When MnNaF₅ (No. 15) is calculated with r2SCAN, the highest spin magnetic moment among all atomic sites is 2.760 μ_B. We ran PBE+U on Fe₃Rb₅O₆ (No. 122) and found that its highest spin magnetic moment among all atomic sites is 4.120 μ_B. When BaCaFe2O6 (P4/mmm) (spins alternating (001) planes) is calculated with PBEsol, the highest spin magnetic moment among all atomic sites is 2.806 μ_B and the relative energy vs. the run started from ferromagnetic order is 41.18 meV per Fe atom. We ran PBEsol on hexagonal Gd2O3 (P-3m1) and found that its highest spin magnetic moment among all atomic sites is 6.759 μ_B. When SrMn2Sn2O7 (Cmcm) is calculated with r2SCAN, the highest spin magnetic moment among all atomic sites is 4.450 μ_B. We ran PBE on Ga₂Co₅P (No. 55) and found that its highest spin magnetic moment among all atomic sites is 0.620 μ_B. We ran PBE+U on MnLiAs₂O₇ (No. 5) and found that its highest spin magnetic moment among all atomic sites is 3.850 μ_B. When CoBr₂ (No. 164) is calculated with PBE, the highest spin magnetic moment among all atomic sites is 2.372 μ_B. As measured, it has an ordered moment of 2.8 μB (for Co, neutron diffraction).